DFT results

- In5GaP6 (#157), (10-10) slab, 12.5 Å thick: HSE06@PBE calculated minimum direct band gap 1.800 eV
- ordered PdTe0.5Se1.5 (#4), (100) slab, 18.2 Å thick: r²SCAN CBM depth below vacuum 4.34 eV
- Cr2S3 (chromium(III) sulfide) (#148), neutral missing chromium atom (v_Cr) (site 3 of 3), 30-atom simulation cell: SCAN (remark: doubtful: the moment doesn't fit the electron count, so bands are partly filled on this k-mesh) net spin magnetisation per cell 1.87 μB, largest single-site spin moment (m_max) 2.738 μB
- Na2IrO3 (C2/m): PBEsol a 5.476 Å, b 9.457 Å, c-axis length 5.565 Å, conventional unit cell angle β 109.5 °; vs experiment: a = 5.427, b = 9.395, c = 5.614 Å (monoclinic honeycomb, single crystal, x-ray diffraction, on the paper's own axes)
- NiRhCuAl (#25): PBEsol a 2.667 Å, b 3.579 Å, c-axis length 5.135 Å, mass density 8.544 g/cm3, mean nearest-neighbour (NN) spacing 2.529 Å, Ni–neighbour distance averaged over the 12 closest atoms 2.584 Å
- hcp magnesium (#194), silicon substitutional (Si_Mg), 6.25% Si-doped: LDA N(E) within ~0.4 eV of E_F 0.342 states/eV per atom
- ZrTiN (Cmmm): PET-MAD-S 1.6 (machine-learned potential) minimum optical phonon frequency ω_min at the Γ point (imaginary modes negative) 41.56 cm^-1
- Re2Al (#139): PBEsol a 2.966 Å, c-axis length 9.616 Å; vs experiment: a = 2.98, c = 9.58 Å (powder)
- VWGe2Si2 (#123): r²SCAN a 3.233 Å, c-axis length 7.959 Å, mass density 8.709 g/cm3, mean nearest-neighbour (NN) spacing 2.560 Å, minimum atomic pair distance r_min 2.451 Å
- B3P2Sb (P3m1), neutral Sb interstitial, 24-atom cell: PBE largest host-atom relaxation distance 1.939 Å
- tetragonal hafnium oxide, (100) slab, 14.1 Å thick: r²SCAN calculated minimum direct band gap 4.427 eV; vs experiment: bulk HfO2 (phase not stated): smallest direct gap 5.9 eV
- CaF2-type nickel disilicide, (110) slab, 7.7 Å thick: PBE work function 4.60 eV; vs experiment: NiSi2 (Fm-3m): work function 5.03 eV
- ordered Hf0.5Ti0.5N (#59): PBEsol ΔH_f -1.93 eV atom⁻¹
- Cr2CGe MAX phase (#194): LAK N(E) within ~0.4 eV of E_F 0.867 states/eV per atom
- RhCuAl2 (#123), (110) slab, 6.3 Å thick: PBEsol specific surface energy 1.58 J m-2
- ordered GaP0.5As0.5 (#115), neutral phosphorus antisite on the arsenic site (P_As), 32-atom simulation cell: HSE06@PBE calculated largest energy gap near the Fermi level 1.604 eV, calculated gap between the highest occupied and lowest unoccupied levels 1.604 eV; vs experiment: undoped GaP0.5As0.5 (alloy, F-43m): band gap 2.0 eV (300 K)
- LaIr3B2 (#191): PBEsol N(E) within ~0.4 eV of E_F 0.384 states/eV per atom
- ordered ZnS0.75Te0.25 (#38): r²SCAN average volume per atom 21.5 Å^3/atom
- Nb2W2Te3Se5, two-dimensional crystal: PBEsol ΔH_f -0.52 eV atom⁻¹
- YSc3In2N6 (#12): PBEsol minimum atomic pair distance r_min 2.246 Å
- Ga2AlN3 (#156), (11-20) slab, 4.7 Å thick: MACE-MPA-0 (machine-learned potential) specific surface energy 1.79 J m-2
- Cu3In2AlO6 (#12), (100) slab, 21.4 Å thick: LDA (remark: doubtful: the gap is so narrow that the bands may be crossed or inverted) calculated band gap 0.05 eV
- W2MoS3Se3 (#8), two-dimensional crystal, 1 monolayer: GLLB-SC average electron effective mass 0.45 m₀
- YAuH2O4 (Pm): PBE ΔH_f -1.38 eV atom⁻¹